PBEsol gives a 2D slab of ordered Zr0.5Ti0.5Se2 a WF of 5.33 eV.
r2SCAN predicts that the Nb_Ti defect in ordered Hf0.5Ti0.5O2 (P21212, #18) (on 1 of 4 sublattice sites) has a calculated largest gap near EF of 3.111 eV and a calculated gap between the highest occupied and lowest unoccupied levels of 0.000 eV. Measurements on Hf0.5Ti0.5O2 (orthorhombic, Pbcn) find an optical gap of 3.42 eV (film, annealed, indirect allowed transition, XPS Hf:Ti 0.38:0.62, optical absorption).
PBE predicts that N substituting for O (site 6 of 8) in MgZnO2 (Pm) (6.25% N) (remark: doubtful) has a max. atomic spin moment ms of 0.464 μB.
PBE+D3(BJ) gives the (10-10) surface plane of hexagonal zinc telluride (P63mc, #186) (t_film = 3.7 Å) a calculated band gap Eg of 2.64 eV. Experiment gives ZnTe (P63mc) a band gap of 2.3 eV (nanostructure, micro-photoluminescence of single nanowires at room temperature).
PBEsol predicts that the V_Sn⁰ defect (site 3 of 4) in ordered Sn0.25Ge0.125Si0.625 (Cm, #8) (supercell size: 48 atoms, reference: pure elements) (remark: doubtful) has a defect formation energy of 2.26 eV.
r2SCAN predicts that ScAl2B5N8 (Cm) has a CBM effective mass of 0.48 mₑ.
PBE gives the V_Ge⁰ defect (site 3 of 3) in ordered Ge0.3Si0.7 (P1, #1) (30-atom host supercell) a mean radial displacement of the defect's first coordination shell (positive outward) of -0.351 angstrom and a largest displacement magnitude among host-lattice atoms of 0.520 angstrom.
r2SCAN gives the Si_B defect in BBaF2InO3 (P-62c, #190) (on 1 of 6 sublattice sites) (remark: doubtful: it includes the strain energy of another functional's geometry) a substitution energy E_sub of 1.68 eV.
PET-MAD-S 1.6 (machine-learned potential) gives CoHfNiY (Pmc21, #26) a volume per atom of 17.6 Å³/atom.
HSE06 gives HfTi2VO8 (P-1) a magnetic moment per atom of 0.08 Bohr magnetons per atom.
PBE predicts that the (100) surface plane of α-LiNOSi (t_film = 5.2 Å) has an electron affinity (EA) of 2.39 eV.
PBE gives the (11-20) surface plane of ordered Sn0.75Si0.25 (P3m1, #156) (8.8 Å thick hydrogen-passivated film) an electron affinity (EA) of 3.72 eV.
PBE gives the V_Si⁰ defect in Si2TaTi (R-3m, #166) (28-atom host supercell) a DOS within ~0.4 eV of EF of 0.504 states/eV per atom.
vdW-DF-cx predicts that the (0001) surface of C40 TaSi2 (P6422) (8.8 Å film) has a DOS within ~0.2 eV of EF of 0.759 states/eV per atom.
PET-MAD-S 1.6 (machine-learned potential) gives ordered PdSi0.25Ge0.75 (Pm, #6) a bulk modulus of 126 GPa.
revPBE gives the (110) surface of Lu2Si2O7 (C2/m) (5.3 Å film) an ionization potential of 6.10 eV.
r2SCAN gives ordered SrHf0.5Zr0.5O3 (I4/m, #87) a formation energy per atom of -3.62 eV per atom.
PBE+SOC predicts that the (0001) surface plane of Li5Sn2 (R-3m, #166) (t_film = 6.6 Å) has a WF of 2.82 eV.
PET-MAD-S 1.6 (machine-learned potential) gives the (11-20) surface plane of BaGaPtZn (R3m, #160) (t_film = 8.8 Å) a surface energy σ of 0.82 J m⁻².
r2SCAN predicts that the (010) surface plane of GeNiPtSi (P21/m, #11) (t_film = 7.1 Å) has a mean nearest-neighbour (NN) spacing of 2.310 angstrom, a film thickness measured between the outermost atomic centers of 5.654 angstrom and a closest atom–atom distance of 2.239 angstrom.
r2SCAN predicts that the (11-20) surface of CdZn2S2Se (P3m1) (3.9 Å film) has an electron affinity (EA) of 3.40 eV.
MACE-MPA-0+D3(BJ) (machine-learned potential) predicts that La4O12SSe (C2, #5) has a formation energy per atom of -2.83 eV per atom.
r2SCAN+D3(BJ) predicts that a 2D slab of GaIn2Se3 (P1, #1) (1-layer slab) has an energy of cleavage of 0.26 J m⁻².
PBEsol predicts that a neutral Ti vacancy (site 1 of 2) in ZrTi3Si8 (Amm2) (36-atom cell) has a DOS within ~0.4 eV of EF of 0.269 states/eV per atom.